Calculated properties

ordered Mg0.5Cd0.5S (P3m1, no. 156), 2 GPa | DFT-LDA | cell volume per atom: 22.2 Å^3/atom
MnNiCl4 (P4/nbm, no. 125) | DFT (PBEsol) | cell volume per atom: 19.1 Å^3/atom
wadsleyite (magnesium orthosilicate), uniaxial ε_[001] = +1%, ε_⊥ = 0 | DFT (PBEsol) | avg. NN distance r_NN: 1.791 Å | min. Mg–1NN distance: 2.022 Å | longest Mg bond length in the first coordination shell: 2.146 Å
PtSn2S6, atomically thin sheet | DFT (PBE) | ionization potential: 6.37 eV
La2Mn3AuSi4 (P-4m2, no. 115), (001) plane strained biaxially by +0.5% | PET-OMat-S (machine-learned potential) | strain energy per atom: 0.480 meV/atom | mean in-plane normal stress in the tension-positive convention: 0.865 GPa
ordered In0.2Ga0.8As (Imm2, no. 44), (001) plane strained biaxially by +1% | GFN1-xTB (tight binding) | strain energy per atom: 1.178 meV/atom | mean in-plane normal stress in the tension-positive convention: 0.772 GPa
ordered Hg0.5Mg0.5Se (R3m, no. 160) | PBE0 | theoretical minimum vertical band gap: 1.759 eV
scandium niobate (P-4m2, no. 115) | r2SCAN meta-GGA (remark: doubtful) | CBM effective mass: 0.68 m₀
ordered In0.25Ga0.625Al0.125N (Cm, no. 8), biaxially strained by +4.5% in the (100) plane, cell otherwise fixed | DFT (PBEsol) | avg. NN distance r_NN: 1.996 Å | min. N–1NN distance: 1.935 Å | longest N bond length in the first coordination shell: 2.205 Å
AlBN2 (P-6m2, no. 187) | DFT-LDA | ΔH_f: -0.64 eV per atom
B2S2Te (I4_1md, no. 109), ε_[110] = -2.4%, uniaxial | HSE06 hybrid DFT | theoretical minimum vertical band gap: 2.598 eV
laffittite (AgHgAsS3), (001) plane strained biaxially by -3% | DFT (PBEsol) | cell volume per atom: 21.0 Å^3/atom; vs experiment: unstrained AgHgAsS3 (Cc): volume = 21.86 Å³/atom (diffraction)
ordered Ge0.5Si0.5O2 (F-43m, no. 216) | r2SCAN meta-GGA | cell volume per atom: 19.0 Å^3/atom
tin monotelluride (Fm-3m, no. 225), cell parameters taken from GeTe | DFT (PBE) | G_H: 33.21 GPa | Young's modulus E in the Hill approximation: 88.48 GPa | single-crystal elastic constant C11: 239.4 GPa | single-crystal elastic constant C12: 12.14 GPa | single-crystal elastic constant C44: 9.63 GPa | Poisson's ratio (Voigt–Reuss–Hill average): 0.332; vs experiment: unstrained SnTe (Fm-3m): shear modulus = 20.8 GPa (isotropic average of measured elastic constants), Young's modulus = 51.2 GPa (ultrasonic pulse echo), C11 = 112.5 GPa (298 K), C12 = 7.5 GPa (298 K), C44 = 11.72 GPa (298 K), Poisson's ratio = 0.3 (ultrasonic pulse echo)
Ni5Zn4Ga (P4/m) | DFT-LDA (remark: doubtful: it includes the strain energy of another functional's geometry) | ΔH_f: -0.27 eV per atom
ordered WS1.25Te0.75 (Pm, no. 6), 1 GPa | PBE+D3(BJ) | longest W bond length in the first coordination shell: 2.715 Å | relative volume change: -1.866 %